First-principles data

Crystal, Symmetry, Method, Remark, Highest optical phonon frequency at Γ [cm-1], experiment
tetragonal CsTaO₃, P4mm, r2SCAN, without LO-TO splitting, 862, -
monoclinic MgNiP₂O₇, C2, r2SCAN+U, without LO-TO splitting, 1144, -
Bi2O3, Fd-3m, r2SCAN, without LO-TO splitting, 640, -
CdZn3Si4As8, P-4, r2SCANh, without LO-TO splitting, 423, -
orthorhombic InGeSiP, Pmc2₁, r2SCAN+rVV10, without LO-TO splitting, 473, -
trigonal CsYHf₂O₆, P-31m, r2SCAN0, without LO-TO splitting, 645, -
rhombohedral As₂Te₂Se, R-3m, HSE06+D3, without LO-TO splitting, 241, -
monoclinic CoSnNb₂O₈, C2/m, r2SCAN+U, without LO-TO splitting, 807, -
rhombohedral Al₆WO₁₂, R-3, r2SCAN, without LO-TO splitting, 900, -
monoclinic Sc₁₀TaNb₉O₄₀, P2, r2SCAN, without LO-TO splitting, 826, -
rhombohedral Ba₂HfTa₂O₆(BO₃)₂, R-3, r2SCANh, without LO-TO splitting, 1265, -
orthorhombic Rb₂NiAs₂, Cmcm, r2SCAN+rVV10, without LO-TO splitting, 329, -
orthorhombic TiPo₂O₆, Aea2, HSE06, without LO-TO splitting, 775, -
V2O5, Cc, r2SCAN+U, without LO-TO splitting, 1080, "V2O5 (layered V2O5 (PDF 41-1426), Pmmn): highest zone-centre phonon = 996 cm⁻¹ (powder, operando Raman spectroscopy)"
monoclinic Gd₂O₃, C2/m, r2SCAN, without LO-TO splitting, 601, "Gd2O3 (Ia-3): highest zone-centre phonon = 569 cm⁻¹ (powder, Raman)"
GeNb2O5S, Cc, r2SCANh, without LO-TO splitting, 918, -